According to MACE-MPA-0 (machine-learned potential), PtS (platinum sulfide) (space group P4_2/mmc) (under biaxial strain of -1.5% in the (100) plane) has a volume of 18.8 Å³ per atom. In experiments on unstrained PtS (P42/mmc), the volume is 18.36 Å³/atom (diffraction).

According to MACE-MPA-0 (machine-learned potential), Pt3RuGe2Si2 (space group Pm) has a bulk modulus of 179 GPa.

At the rev-vdW-DF2 level, GeBi4Te7 (space group P-3m1) (under biaxial strain of +1% in the (0001) plane) shows an electron effective mass of 0.11 electron masses. Measurements on GeBi4Te7 (P-3m1) find an electron mass of 0.27 m_e (conductivity mass, strongly degenerate n-type, reflectivity).

At the PET-OMat-S (machine-learned potential) level, KLaSn2O6 (potassium lanthanum tin oxide) (space group Amm2) (under biaxial strain of +1% in the (010) plane) shows a volume of 14.1 Å³ per atom.

At the PBE level, Ge2SiN4 (space group P2_1/m) (+3% strain along [001], no Poisson relaxation) shows a uniaxial stress, positive in tension of 9.131 GPa.

According to PW91, TaNbAsP (space group Imm2) (remark: doubtful: it includes the strain energy of another functional's geometry) has a formation energy of -0.81 eV per atom.

At the MACE-MPA-0 (machine-learned potential) level, Ru5Co4Ni (space group P4/mmm) shows a formation energy of 0.32 eV per atom.

According to PBE+U, Ag3Co3MnO8 (silver cobalt manganese oxide) (space group R-3m) has a formation energy of -1.10 eV per atom.